Calculated properties

With DFT-PBEsol, we obtain for hafnium orthosilicate (HfSiO₄) (space group F-43m) a volume per atom of 23.1 Å3/atom. In experiments on HfSiO4 (I41/amd), the volume is 10.73 Å³/atom (diffraction).
With PW91, we obtain for ScTaIn2As2 (space group F222) (+2.25% biaxial strain in the (001) plane) a volume per atom of 20.7 Å3/atom.
Calculations on MgBa₂B₆O₁₂ (space group R-3) (under 1.5 GPa pressure) with DFT-PBE yield a volume per atom of 11.7 Å3/atom. In experiments on MgBa2B6O12 (R-3) at ambient pressure, the volume is 11.57 Å³/atom (293 K, diffraction).
With PBEsol+D3(BJ), we obtain for CuGaSTe (space group R3m) a volume per atom of 21.9 Å3/atom.
With PET-OMat-S (machine-learned potential), we obtain for SnHgSTe (space group P4/mmm) (under 1.5 GPa pressure) a volume per atom of 26.7 Å3/atom.
With PBE+D3(BJ), we obtain for PtTiS₄ (space group P2/m) a volume per atom of 18.2 Å3/atom.
Calculations on Mo₅Nb₃N₈ (space group Cm) (+1.6% strain applied along the [100] axis) with DFT-PBE yield a volume per atom of 10.5 Å3/atom.
With WC, we obtain for cubic perovskite PTO a volume per atom of 12.1 Å3/atom. Measurements on PbTiO3 (P4mm) find a volume of 12.63 Å³/atom (diffraction).
Calculations on CoNi4Si10 (space group C2/m) (+3% uniaxial strain along [010]) with DFT-PBE yield a volume per atom of 13.4 Å3/atom.
With optB88-vdW, we obtain for 1T-hafnium diselenide (+1.5% (0001) biaxial strain) a volume per atom of 26.0 Å3/atom.
With PET-MAD-S 1.6 (machine-learned potential), we obtain for TaNbMoP3 (space group P3m1) a volume per atom of 15.3 Å3/atom.
Calculations on ZrW3C4 (space group R-3m) with DFT-r2SCAN yield a volume per atom of 10.9 Å3/atom.